hybrid DFT (HSE06) run on K₂O₉Ta₂W (P3m1) finished: calculated band gap = 3.35 eV
DFT (r2SCAN) run on BaGa₂Pt₂ (P2₁/c) finished: calculated band gap = 0.00 eV
hybrid DFT (HSE06) run on zavaritskite (BiFO) (P4/nmm) finished: calculated band gap = 4.51 eV [expt.: band gap = 3.6 eV (matlockite (PbFCl) type)]
hybrid DFT (HSE06) run on O₇SiTiY₂ (Cm) finished: calculated band gap = 6.16 eV
hybrid DFT (HSE06) run on H₄La₂O₂Sr (I4/mmm) finished: calculated band gap = 2.63 eV
evGW0 run on LiNbRhIn (F-43m) finished: calculated band gap = 0.87 eV
DFT (r2SCAN) run on C₂La (Pa3̄) finished: calculated band gap = 0.00 eV [expt.: C2La (tI6 (CaC2 type), I4/mmm): band gap = 0 eV (a metal, no gap)]
hybrid DFT (HSE06) run on AgLuTe₂ (R3̄m) finished: calculated band gap = 1.49 eV
DD-r2SCANH with spin-orbit coupling run on FITl (C2/m) finished: calculated band gap = 3.64 eV
hybrid DFT (HSE06) run on BaS₄Ta₂ (P222₁) finished: calculated band gap = 0.92 eV
hybrid DFT (HSE06) run on SrS5O16 (P1) finished: calculated band gap = 7.05 eV
GW (G₀W₀@r2SCAN) run on O₄TiZr (P2/c) finished: calculated band gap = 4.96 eV [expt.: O4TiZr (alloy, Pbcn): band gap = 3.65 eV (diffuse reflectance at room temperature)]
hybrid DFT (HSE06) run on rock-salt CaS (Fm3̄m) finished: calculated band gap = 3.38 eV [expt.: band gap = 4.41 eV]
hybrid DFT (HSE06) run on Br₅ClCs₂ (P2₁/m) finished: calculated band gap = 3.37 eV
r2SCAN+rVV10 run on palladinite (OPd) finished: calculated band gap = 0.00 eV [expt.: band gap = 1.0 eV]
G0W0 with spin-orbit coupling run on Lu₄Nb₃O₁₆V (C2) finished: calculated band gap = 4.76 eV